First-principles data

When a substitutional Be impurity at the Pb site (Be_Pb) (site 2 of 2) in Pb3O4 (lead tetroxide) (Pbam, #55) (site fraction 1/12) is calculated with vdW-DF3-opt1, the computed largest spacing between adjacent energy levels near the Fermi level is 0.875 eV and the computed HOMO-LUMO gap is 0.875 eV. In the lab, undoped Pb3O4 (P42/mbc) shows a band gap of 2.1 eV (powder, optical). When the (11-20) surface of Mg4Ag3Sn (R-3m, #166) (9.5 Å slab) is calculated with HSEsol, the work function φ is 4.08 eV.